[HSE] SrPtAs (P-6m2, hexagonal), (11-20) surface plane, 6.4 Å film: calculated Eg = 0.00 eV [observed: bulk SrPtAs (P63/mmc): band gap 0 eV (a metal, no gap)]
[r²SCAN] ordered YCu2Ga0.5Al1.5 (P-4m2, tetragonal), Ga_Y⁰ defect, 30-atom cell: mean density of states in a window of roughly ±0.4 eV centred on EF = 0.406 states/eV per atom
[HSE] Ru5CoAl6 (P4/mmm, tetragonal): mean density of states in a window of roughly ±0.4 eV centred on EF = 0.505 states/eV per atom
[HSE] germanium(IV) oxide (I-4, tetragonal), Al_Ge defect, 1 in 12: calculated maximum bandgap in the neighbourhood of the Fermi energy = 3.263 eV, calculated HOMO-LUMO gap = 2.197 eV, cell spin magnetic moment = 1 Bohr magnetons, maximum site-projected spin moment = 0.444 Bohr magnetons [observed: undoped GeO2 (rutile, P42/mnm): band gap 4.6 eV]